Within optB88-vdW, CaCo₂SiP (Fmm2) is found to have a volume of 14.6 Å³/atom.
Within PET-OMat-S+D3(BJ) (machine-learned potential), Se (Cmcm) (remark: doubtful: it relaxed to a cell whose proportions differ from the given one's by over 8%) is found to have a volume of 27.6 Å³/atom. As measured, Se (P21/c) has a volume of 29.25 Å³/atom (150 K, diffraction).
Within HSE06, MnFeB₂ (Amm2) (+1.5% biaxial strain in the (001) plane) is found to have a volume of 8.7 Å³/atom.
Within LDA, Y₂Hf₂GeSi (P4mm) is found to have a volume of 21.3 Å³/atom.
Au₂Pt (Immm) was studied in r2SCAN, where its volume equals 16.7 Å³/atom.
Within HSE06, Mg₄MnSe₂Te₃ (Imm2) (remark: not the ground state) is found to have a volume of 30.4 Å³/atom.
Na₂Ga₂TeSe₃ (C2) was studied in AM05, where its volume equals 28.3 Å³/atom.
YZr2N3 (P-3m1) was studied in r2SCAN+D3(BJ)-ATM, where its volume equals 12.7 Å³/atom.
HgZn₄Te₅ (Imm2) was studied in SG4, where its volume equals 29.1 Å³/atom.
wurtzite-stannite MgCu₂SiSe₄ (+1.2% uniaxial strain along [010]) was studied in LDA, where its volume equals 21.4 Å³/atom. As measured, unstrained MgCu2SiSe4 (Pmn21) has a volume of 21.98 Å³/atom (293 K, diffraction).
Within MACE-MPA-0 (machine-learned potential), Li₂MgCdP₂ (P4̄m2) is found to have a volume of 18.5 Å³/atom.
Within r2SCAN, Ti₃In₅ (Pmmm) is found to have a volume of 19.9 Å³/atom.